DFT results

orthorhombic Li2Sn2O5 (space group Ccc2, no. 37) by PBE -> formation enthalpy -1.6 eV/atom
CoAl3 (space group Pm-3m), +2.4% uniaxial strain along [111] by PBEsol (remark: doubtful) -> Fermi velocity averaged over the Fermi surface 5.417 10⁵ m/s
anatase TiO2 (space group I41/amd) by PBE -> cell volume per atom 12 A^3/atom; vs measured: volume 11.36 Å³/atom (diffraction)
CaF2 (space group Fm-3m) by HSE06 -> computed band-gap energy 9.4 eV; vs measured: optical gap 11.11 eV (single crystal, synchrotron normal-incidence reflectance)